DFT results

AlB2-type B₂Cr in P6/mmm, biaxial ε_∥ = +0.75%, (11-20) plane | PBEsol+DMFT | calculated band gap: 0.00 eV; vs measured: unstrained B2Cr (P6/mmm): band gap 0 eV (a metal, no gap)
Cs4Ca4SbPAs2 in I4mm | LDA | polycrystalline longitudinal sound velocity: 3.151 km/s | S-wave velocity of the polycrystalline material: 1.696 km/s | Debye temperature from elastic constants: 171.7 K
ordered TiTa₀.₅Nb₀.₅C₂ in Pmmm | PBEsol (remark: without LO-TO splitting) | highest phonon wavenumber at q = 0 (without LO–TO splitting): 715 1/cm
AlPdZr in P6₃/mmc, constrained to the ZrNiAl lattice | r²SCAN | near-Fermi-level density of states (DOS, window half-width ≈ 0.2 eV): 0.392 states/eV per atom | Drude plasma energy ħω_p averaged over directions: 4.796 eV | in-plane Drude plasma frequency: 4.095 eV | Drude plasma frequency for light polarized along c: 5.956 eV | directionally averaged resistivity–mean free path product: 13.43 10⁻¹⁶ Ω m² | in-plane ρλ product: 17.53 10⁻¹⁶ Ω m²
fluorite-type AuIn₂ | HSE12 | volume: 23.6 Å³ per atom; vs measured: volume 22.91 Å³/atom (diffraction)
V2PtGa in P4/mmm | HSE06 (remark: doubtful: it includes the strain energy of another functional's geometry) | formation energy from the elements: -0.52 eV/atom
Cu₂P₂Zr in P-3m1, +3% [0001] uniaxial strain | r²SCAN | volume: 15.6 Å³ per atom
CsGeH₃ in R3m | r²SCAN | bulk elastic modulus: 11 GPa
Bi₂O₄Sr in C2/m | LDA | volume: 16.7 Å³ per atom
HfMg₂Zn₃ in P4/mmm | r²SCAN | formation energy from the elements: -0.14 eV/atom
Mg2Pd3Sn in P-3m1 | PBEsol | electrical resistivity at 300 K: 8.6 micro-ohm cm
ordered Ta₀.₅Nb₀.₅Co₂Al₃ in I4/mmm, +1% (100) biaxial strain, out-of-plane dimension fixed | r2SCAN+SOC | near-Fermi-level density of states (DOS, window half-width ≈ 0.4 eV): 0.496 states/eV per atom | energy relative to the unstrained structure: 3.253 meV/atom | avg. in-plane stress (+ = tension): 3.965 GPa
V4CP2N in P-3m1 | PBEsol | electrical resistivity at 300 K: 31.0 micro-ohm cm
AuCTaTi in R3m | PET-MAD-S 1.6 (machine-learned potential) | formation energy from the elements: -0.65 eV/atom
LiInSSe in I212121, -3% uniaxial strain along [100] | HISS | calculated minimum direct energy gap: 3.239 eV
Al₄NP₃ in P-4m2 | SG4 | formation energy from the elements: -0.55 eV/atom
Hg4CdSe2Te3 in Imm2 | PBEsol (remark: without LO-TO splitting) | highest phonon wavenumber at q = 0 (without LO–TO splitting): 171 1/cm
Ir₂P₂Sr in P3₂21 | SevenNet-l3i5 (machine-learned potential) | lowest ω_opt(Γ) (< 0 if imaginary): 57.37 1/cm
BrTeY in Pmmn, biaxial ε_∥ = +1%, (001) plane | LDA | lowest ω_opt(Γ) (< 0 if imaginary): 50.21 1/cm
AsNi₅Zr in P4/mmm, constrained to the ZrPd₅As lattice | PBEsol | electrical resistivity at 300 K: 62.4 micro-ohm cm
TlSrBr3 in R3c | PBEsol | Debye temperature from elastic constants: 103.3 K
B27 SiTi, +1.6% (100) biaxial strain, out-of-plane dimension fixed | r²SCAN | mean distance to the closest neighbouring atom: 2.510 Å | shortest Si–neighbor distance in the first coordination shell: 2.420 Å | distance from Si to its farthest first-shell neighbor: 2.770 Å
CaGaPtY in Amm2 | PET-OMAD-S (machine-learned potential) | volume: 22.8 Å³ per atom
Cd₂In₂S₈Zn₃ in F222, biaxial ε_∥ = -3.6%, (001) plane | HSE06 | calculated minimum direct energy gap: 2.297 eV | energy relative to the unstrained structure: 14.04 meV/atom | avg. in-plane stress (+ = tension): -2.783 GPa
C₄TiW₃ in Pmm2 | PBEsol | electrical resistivity at 300 K: 55.1 micro-ohm cm
Mg₅O₆Zn in P-6m2, biaxial ε_∥ = -1%, (11-20) plane | PBEsol | energy relative to the unstrained structure: 1.349 meV/atom | avg. in-plane stress (+ = tension): -1.804 GPa
RuTa₂ in P-3m1 | LDA | volume: 15.7 Å³ per atom
TlCdFCl2 in P21/m | rVV10 | CBM effective mass: 0.66 mₑ
TiNi2Si in Fm-3m | PBEsol (remark: without LO-TO splitting) | highest phonon wavenumber at q = 0 (without LO–TO splitting): 306 1/cm
BeCa₃N₂O in P4/mmm | HSE06 | calculated band gap: 2.26 eV
GaAl3P3Sb in Cm, -1% uniaxial strain along [010] | HISS (remark: without LO-TO splitting) | highest phonon wavenumber at q = 0 (without LO–TO splitting): 439 1/cm
Zn2Sn2Bi3As in C2 | HSE06 (remark: doubtful: it includes the strain energy of another functional's geometry) | formation energy from the elements: -0.03 eV/atom